We ran DFT (PBEsol) on Sn3Ge3N8 in R-3m and found that its cell parameter a is 6.121 angstrom and its lattice constant c is 14.96 angstrom.
Experimentally, NiFe (P4/mmm) has a = 2.533, c = 3.582 Å (tetrataenite, tetraauricupride type, primitive tetragonal cell, Z=1). When L10 NiFe in P4/mmm is calculated with DFT (PBEsol), the cell parameter a is 2.474 angstrom and the lattice constant c is 3.526 angstrom.
When a Sn atom occupying an Al lattice site in GaAlO3 in R-3, rhombohedral (1 in 8) is calculated with DFT (PBE), the cell parameter a is 5.009 angstrom, the lattice constant c is 13.56 angstrom, the average distance from the dopant site to its 6 nearest neighbors is 2.139 angstrom and the change in cell volume per atom is 4.142 %.
When InGa3SeS3 in P3m1, trigonal is calculated with PBE+D3(BJ), the cell parameter a is 3.709 angstrom, the lattice constant c is 15.87 angstrom, the crystal density is 4.384 g/cm³, the nearest-neighbor distance averaged over all atoms is 2.432 angstrom and the mean nearest-neighbour (NN) distance of indium for a coordination number of 4 is 2.525 angstrom.
When WMoS2Se2 in Cm, monoclinic is calculated with r²SCAN+D3(BJ), the cell parameter a is 12.91 angstrom, the b-axis length is 3.234 angstrom, the lattice constant c is 5.605 angstrom, the crystal density is 7.208 g/cm³, the nearest-neighbor distance averaged over all atoms is 2.444 angstrom and the ∠(a, c) of the conventional cell is 98.97 deg.
When a Hf atom occupying a Ti lattice site (next to 3 S and 3 Se) in Ti3SeS2 in P-6m2, hexagonal (1 in 12) is calculated with DFT (PBE), the cell parameter a is 3.331 angstrom, the lattice constant c is 9.911 angstrom, the average distance from the dopant site to its 6 nearest neighbors is 2.593 angstrom and the change in cell volume per atom is 1.429 %.
When a S atom occupying a N lattice site (next to 3 Si) in ordered Ge1.5Si1.5N4 in R3, rhombohedral (1 in 16) is calculated with DFT (PBE), the cell parameter a is 9.670 angstrom, the lattice constant c is 5.840 angstrom, the average distance from the dopant site to its 3 nearest neighbors is 2.213 angstrom and the change in cell volume per atom is 5.742 %.
We ran DFT (PBEsol) on Fe7Co in I4/mmm, tetragonal (under -2.4% of biaxial strain in the (001) plane) and found that its cell parameter a is 5.458 angstrom and its lattice constant c is 5.773 angstrom.
We ran DFT (PBEsol) on LiBeIrCu in F-43m, cubic and found that its cell parameter a is 5.547 angstrom, its crystal density is 10.58 g/cm³, its nearest-neighbor distance averaged over all atoms is 2.402 angstrom and its minimum distance between any two atoms is 2.402 angstrom.
When Al4TeSe2S in P3m1 (under +0.75% of biaxial strain in the (0001) plane (on the ordered crystal's own axes)) is calculated with PBE+D3(BJ), the cell parameter a is 3.799 angstrom and the lattice constant c is 16.23 angstrom.
We ran DFT (PBE) on NiMoP2 in P63/mmc and found that its cell parameter a is 3.350 angstrom, its lattice constant c is 11.17 angstrom, its crystal density is 6.625 g/cm³, its nearest-neighbor distance averaged over all atoms is 2.348 angstrom and its minimum distance between any two atoms is 2.307 angstrom.
When Cs2Pb2Cl3Br3 in Amm2, orthorhombic is calculated with DFT (PBE), the cell parameter a is 6.085 angstrom, the b-axis length is 11.48 angstrom, the lattice constant c is 11.18 angstrom, the crystal density is 4.363 g/cm³, the nearest-neighbor distance averaged over all atoms is 3.083 angstrom and the mean nearest-neighbour (NN) distance of lead for a coordination number of 6 is 2.965 angstrom.
In the lab, TiSi2 (Cmcm) shows a = 3.55, b = 13.49, c = 3.55 Å (film, X-ray diffraction, on the paper's own axes). We ran DFT (PBEsol) on C49 titanium disilicide in Cmcm, orthorhombic and found that its cell parameter a is 3.518 angstrom, its b-axis length is 13.35 angstrom and its lattice constant c is 3.556 angstrom.
When Cd substituting for Ga in GaIn3N4 in P-43m (1 in 4) is calculated with DFT (PBE), the cell parameter a is 4.951 angstrom, the average distance from the dopant site to its 4 nearest neighbors is 2.265 angstrom and the change in cell volume per atom is 2.157 %.
When PrZn3Si2 in P6/mmm, hexagonal is calculated with DFT (PBEsol), the cell parameter a is 5.366 angstrom, the lattice constant c is 4.059 angstrom, the crystal density is 6.452 g/cm³, the nearest-neighbor distance averaged over all atoms is 2.644 angstrom and the mean nearest-neighbour (NN) distance of praseodymium for a coordination number of 18 is 3.275 angstrom.
We ran DFT (PBEsol) on Ti substituting for Hf in HfZr3C4 in Cmmm (under -2.4% of biaxial strain in the (110) plane, 1 in 4) and found that its cell parameter a is 6.423 angstrom, its b-axis length is 6.639 angstrom, its lattice constant c is 4.542 angstrom, its average distance from the dopant site to its 6 nearest neighbors is 2.258 angstrom and its change in cell volume per atom is -0.526 %.
As measured, FeBO3 (R-3c) has a = 4.628, c = 14.488 Å (calcite type, 298 K, X-ray powder diffraction). We ran DFT (r2SCAN) on calcite-type iron(III) borate and found that its cell parameter a is 4.624 angstrom and its lattice constant c is 14.49 angstrom.
When B substituting for C in Si7C in P-1 (1 in 4) is calculated with DFT (r2SCAN), the cell parameter a is 3.629 angstrom, the b-axis length is 6.391 angstrom, the lattice constant c is 12.24 angstrom, the average distance from the dopant site to its 4 nearest neighbors is 2.082 angstrom and the change in cell volume per atom is 0.650 %.
When Sn3S2Se4 in P3m1, trigonal is calculated with PBE+D3(BJ), the cell parameter a is 3.778 angstrom and the lattice constant c is 17.79 angstrom.
We ran DFT (PBEsol) on PbSi2C3 in P63mc, hexagonal and found that its cell parameter a is 3.275 angstrom and its lattice constant c is 16.38 angstrom.
Measurements on BaZrO3 (Pm-3m) find a = 4.193 Å (polycrystal, X-ray diffraction) and a density of 6.26 g/cm³ (cubic, theoretical (X-ray) density). We ran DFT (PBE) on cubic barium zirconium oxide and found that its cell parameter a is 4.236 angstrom, its crystal density is 6.042 g/cm³, its nearest-neighbor distance averaged over all atoms is 2.293 angstrom and its mean nearest-neighbour (NN) distance of zirconium for a coordination number of 6 is 2.118 angstrom.
When a F atom occupying an O lattice site (site 7 of 8) in NbWTi2O8 in Pm, monoclinic (12.5% F) is calculated with DFT (PBEsol), the cell parameter a is 4.830 angstrom, the b-axis length is 2.869 angstrom, the lattice constant c is 9.637 angstrom, the average distance from the dopant site to its 3 nearest neighbors is 2.148 angstrom and the change in cell volume per atom is 2.164 %.
Experiment gives unstrained NaS (β, Li2O2 type, P63/mmc) a = 4.494, c = 10.228 Å (X-ray diffraction). We ran DFT (PBEsol) on beta-disodium disulfide in P63/mmc, hexagonal (under +1% of biaxial strain in the (0001) plane) and found that its cell parameter a is 4.500 angstrom and its lattice constant c is 9.995 angstrom.
In the lab, AlN (P63mc) shows a = 3.11, c = 4.98 Å (wurtzite) and a density of 3.3 g/cm³ (ceramic, AlN > 97%). When wurtzite aluminium nitride is calculated with DFT (PBEsol), the cell parameter a is 3.115 angstrom, the lattice constant c is 4.989 angstrom, the crystal density is 3.248 g/cm³, the nearest-neighbor distance averaged over all atoms is 1.893 angstrom and the minimum distance between any two atoms is 1.893 angstrom.
When SrCaCu2O4 in P4/mmm, tetragonal is calculated with DFT (PBE), the cell parameter a is 3.910 angstrom and the lattice constant c is 6.677 angstrom.
We ran DFT (r2SCAN) on MgZn5O6 in Cm, monoclinic and found that its cell parameter a is 11.80 angstrom, its b-axis length is 3.245 angstrom and its lattice constant c is 7.642 angstrom.
We ran DFT (PBE) on an In atom occupying a Sn lattice site in vacancy-ordered double perovskite cesium chlorostannate in Fm-3m, cubic (1 in 4) and found that its cell parameter a is 10.70 angstrom, its average distance from the dopant site to its 6 nearest neighbors is 2.545 angstrom and its change in cell volume per atom is -0.318 %.
We ran DFT (PBEsol) on ordered Ta0.5Nb0.5C in P4/mmm, tetragonal and found that its cell parameter a is 3.144 angstrom and its lattice constant c is 4.444 angstrom.
We ran DFT (r2SCAN) on Hg substituting for B in zinc-blende BP in F-43m (1 in 27) and found that its cell parameter a is 4.584 angstrom, its average distance from the dopant site to its 4 nearest neighbors is 2.306 angstrom and its change in cell volume per atom is 3.465 %.
When a Te atom occupying a P lattice site (site 2 of 4) in GaAl5As2P4 in Cm, monoclinic (1 in 12) is calculated with DFT (PBE), the cell parameter a is 13.49 angstrom, the b-axis length is 3.671 angstrom, the lattice constant c is 8.828 angstrom, the average distance from the dopant site to its 6 nearest neighbors is 2.830 angstrom and the change in cell volume per atom is 2.465 %.
When Ni substituting for Co (4-fold site) in Co3S4 in Fd-3m (16.7% Ni) is calculated with DFT (PBEsol), the cell parameter a is 9.170 angstrom, the average distance from the dopant site to its 4 nearest neighbors is 2.131 angstrom and the change in cell volume per atom is 0.702 %.
We ran DFT (r2SCAN) on Zn3S2Se in R3m and found that its cell parameter a is 3.872 angstrom and its lattice constant c is 57.05 angstrom.